{"formula": "Al4Se3S3", "sg": "Cm", "xc": "rVV10", "volume [Å³ per atom]": 21.9}
{"formula": "Ag3Pd", "sg": "I4/mmm", "case": "on the lattice of Ag3Cu", "xc": "PBEsol", "remark": "without LO-TO splitting", "highest zone-center phonon frequency [cm⁻¹]": 211}
{"formula": "NaLiSn2I6", "sg": "R3", "xc": "HISS+SOC", "bulk modulus [GPa]": 8}
{"formula": "GaAlB2N4", "sg": "Amm2", "xc": "PBEsol", "volume [Å³ per atom]": 8.2}
{"formula": "PdAuCu2", "sg": "R3m", "xc": "HISS", "volume [Å³ per atom]": 14.4}
{"formula": "In3BO3", "sg": "P6_3/m", "xc": "MACE-MPA-0+D3(BJ) (machine-learned potential)", "remark": "doubtful: it relaxed to a cell whose proportions differ from the given one's by over 8%", "lowest optical phonon at the zone centre (negative if imaginary) [cm⁻¹]": -29.03}
{"formula": "LiNbO3-type MgTiO3", "sg": "R3c", "xc": "r2SCAN", "remark": "without LO-TO splitting", "highest zone-center phonon frequency [cm⁻¹]": 797, "experiment": "MgTiO3 (R-3): highest zone-centre phonon = 714 cm⁻¹ (powder, 293 K, Raman spectroscopy)"}
{"formula": "LaAlSi", "sg": "I4_1md", "xc": "MACE-MPA-0 (machine-learned potential)", "lowest optical phonon at the zone centre (negative if imaginary) [cm⁻¹]": 96.88}
{"formula": "NaCdIrH6", "sg": "F-43m", "case": "at 5 GPa", "xc": "PET-OMat-S (machine-learned potential)", "lowest optical phonon at the zone centre (negative if imaginary) [cm⁻¹]": 80.77}
{"formula": "HfTiSi2O8", "sg": "C222", "case": "-1.5% uniaxial strain along [010]", "xc": "r2SCAN", "remark": "without LO-TO splitting", "highest zone-center phonon frequency [cm⁻¹]": 913}
{"formula": "MgTe", "sg": "P42/mnm", "xc": "GW (G0W0@r²SCAN)", "calculated smallest direct gap [eV]": 4.057, "experiment": "MgTe (F-43m): band gap = 3.6 eV"}
{"formula": "CdZn5STe5", "sg": "Cm", "xc": "DSH", "calculated band gap [eV]": 2.02}
{"formula": "Cd5Zn", "sg": "P-6m2", "xc": "LDA", "volume [Å³ per atom]": 18.6}
{"formula": "LaCuHfS4", "sg": "Imma", "xc": "PBEsol", "lowest optical phonon at the zone centre (negative if imaginary) [cm⁻¹]": -27.21}
{"formula": "Sn7S5Se2", "sg": "R-3m", "xc": "LDA", "remark": "doubtful: it includes the strain energy of another functional's geometry", "formation energy [eV per atom]": -0.50}
{"formula": "La2InCd", "sg": "P4/mmm", "xc": "TM", "density of states within about 0.2 eV of the Fermi level [states/eV per atom]": 1.094, "mean Fermi velocity [10⁵ m/s]": 2.524}
{"formula": "Al7P3As2Sb2", "sg": "R3m", "xc": "PBEsol", "shear modulus (Hill average) [GPa]": 37.52, "Young's modulus (Hill average) [GPa]": 95.55, "elastic constant C11 [GPa]": 126.9, "elastic constant C12 [GPa]": 44.17, "elastic constant C13 [GPa]": 37.76, "elastic constant C33 [GPa]": 139.7}
{"formula": "MgCd5S4Te2", "sg": "P1", "xc": "PBEsol", "mean electron effective mass [electron masses]": 0.11}
{"formula": "Pt8NiPd", "sg": "P4/m", "case": "-0.8% biaxial strain in the (001) plane", "xc": "HSE06", "density of states within about 0.2 eV of the Fermi level [states/eV per atom]": 0.503, "spin polarisation near the Fermi level [%]": -38.03, "largest spin moment on one atom [μB]": 1.460}
{"formula": "Mg2ZrIn", "sg": "C2/m", "xc": "HSE12s", "density of states within about 0.4 eV of the Fermi level [states/eV per atom]": 0.394}
{"formula": "WAs2", "sg": "P6_422", "xc": "PET-OMat-S (machine-learned potential)", "lowest optical phonon at the zone centre (negative if imaginary) [cm⁻¹]": -77.71}
{"formula": "Zr3Ti3MnCo2Pd3", "sg": "Cmm2", "xc": "HSE06", "calculated band gap [eV]": 0.00}
{"formula": "Hf3ON", "sg": "R3m", "xc": "MACE-MPA-0 (machine-learned potential)", "elastic constant C44 [GPa]": 86.22, "Poisson's ratio (Hill average)": 0.279, "longitudinal speed of sound in a polycrystal [km/s]": 4.589, "transverse speed of sound in a polycrystal [km/s]": 2.541, "elastic Debye temperature [K]": 349.7}
{"formula": "W2ZnO4", "sg": "Fd-3m", "case": "-1.5% biaxial strain in the (111) plane", "xc": "PBEsol", "remark": "without LO-TO splitting", "highest zone-center phonon frequency [cm⁻¹]": 756}
{"formula": "BaSrBiTaO6", "sg": "R3", "xc": "SG4", "mean electronic relative permittivity": 5.494, "long-wavelength refractive index (mean over directions)": 2.344, "birefringence (extraordinary less ordinary index)": -0.048}
{"formula": "Ra2LaPO6", "sg": "Fm-3m", "xc": "HSE06", "calculated smallest direct gap [eV]": 6.026}
{"formula": "HfZr2S4Se2", "sg": "Cm", "xc": "HSE06+D3", "density [g/cm³]": 4.975, "mean distance to the nearest neighbour [Å]": 2.565, "lattice constant a [Å]": 6.376, "lattice constant b [Å]": 11.05, "lattice constant c [Å]": 6.133, "β of the conventional cell [°]": 90.02}
{"formula": "Mg3ZnSe4", "sg": "Cmmm", "xc": "HSE06", "formation energy [eV per atom]": -1.18}
{"formula": "Cd3MgSeTe3", "sg": "R3m", "xc": "PET-OMAD-S (machine-learned potential)", "formation energy [eV per atom]": -0.54}
{"formula": "Pb2ZrTaO6", "sg": "R3m", "xc": "r2SCAN", "density of states within about 0.2 eV of the Fermi level [states/eV per atom]": 0.433}
{"formula": "ZrSe3", "sg": "P2_1/m", "xc": "HSE06+D3(BJ)", "lowest optical phonon at the zone centre (negative if imaginary) [cm⁻¹]": 50.27}
{"formula": "InAl2GaAs2Sb2", "sg": "Pm", "xc": "LDA", "energy of mixing from InGa3As2Sb2 and InAl3As2Sb2 in the Pm structure [meV/atom]": 4.546}